Simulation summary

| Formula | Space group | System | observed | Theory | Remark | Result |
|---|---|---|---|---|---|---|
| ordered Sn$_{0.75}$Ge$_{0.25}$O$_2$ | Cm | neutral interstitial Ge ($\mathrm{Ge_{i}}$), simulation box of 36 atoms | - | DFT-LDA | doubtful: a label or description may not fit the structure that was computed | calculated max. energy gap near E$_F$ 1.740 eV; calculated HOMO-LUMO energy gap ΔE$_{HL}$ 0.000 eV |
| SnPtS$_3$Se | Cm | - | - | r2SCAN+D3(BJ) | - | calculated max. energy gap near E$_F$ 1.379 eV; calculated HOMO-LUMO energy gap ΔE$_{HL}$ 1.379 eV |
| Cs$_2$MoOBr$_5$ | I4mm | S on the O site ($\mathrm{S_{O}}$), substitution level 1/4 | - | r2SCAN+rVV10 | - | calculated max. energy gap near E$_F$ 1.052 eV; calculated HOMO-LUMO energy gap ΔE$_{HL}$ 1.052 eV |
| Li₆CuB₄O₁₀ | P1, no. 1 | - | - | AM05 | - | calculated max. energy gap near E$_F$ 2.858 eV; calculated HOMO-LUMO energy gap ΔE$_{HL}$ 0.827 eV |
| orthorhombic potassium niobate | - | Ba on the K site ($\mathrm{Ba_{K}}$), substitution level 1/6 | - | MVS | - | calculated max. energy gap near E$_F$ 2.213 eV; calculated HOMO-LUMO energy gap ΔE$_{HL}$ 0.000 eV |
| Zr$_3$Se$_4$Te$_2$ | - | freestanding sheet | - | TASK | - | calculated max. energy gap near E$_F$ 0.597 eV; calculated HOMO-LUMO energy gap ΔE$_{HL}$ 0.597 eV |
| Mn$_2$SCl$_2$ | C2/m | neutral S-on-Cl antisite defect ($\mathrm{S_{Cl}}$), simulation box of 30 atoms | - | DD-RSH-CAM | - | calculated max. energy gap near E$_F$ 3.198 eV; calculated HOMO-LUMO energy gap ΔE$_{HL}$ 1.415 eV; total spin moment per cell 1 Bohr magnetons; max. atomic spin moment m$_s$ 4.653 Bohr magnetons |
| magnesium cyanamide | R$\bar{3}$m | - | - | BEEF-vdW | - | calculated max. energy gap near E$_F$ 4.005 eV; calculated HOMO-LUMO energy gap ΔE$_{HL}$ 4.005 eV |
| GaBP2 | P3m1 | neutral B-on-Ga antisite (site 1 of 2), 32-atom cell | - | PBE0 | - | calculated max. energy gap near E$_F$ 1.828 eV; calculated HOMO-LUMO energy gap ΔE$_{HL}$ 1.828 eV |
| delafossite ScCuO$_2$ | R$\bar{3}$m | Ga on the Sc site ($\mathrm{Ga_{Sc}}$), substitution level 1/7 | undoped ScCuO2 (3-layer polytype, R-3m): optical gap 3.88 eV (powder, UV-vis absorption spectra) | HSE | doubtful: the k-points may have missed a band edge, or a crossing of bands | calculated max. energy gap near E$_F$ 3.685 eV; calculated HOMO-LUMO energy gap ΔE$_{HL}$ 3.685 eV |
| CuBO$_2$ | I$\bar{4}$2d | In on the B site ($\mathrm{In_{B}}$), substitution level 1/10 | - | evGW@r2SCAN | - | calculated max. energy gap near E$_F$ 2.386 eV; calculated HOMO-LUMO energy gap ΔE$_{HL}$ 2.386 eV |
| Al2PAs | P1 | neutral H interstitial, 32-atom cell | - | HSE | - | calculated max. energy gap near E$_F$ 1.081 eV; calculated HOMO-LUMO energy gap ΔE$_{HL}$ 0.309 eV; max. atomic spin moment m$_s$ 0.218 Bohr magnetons |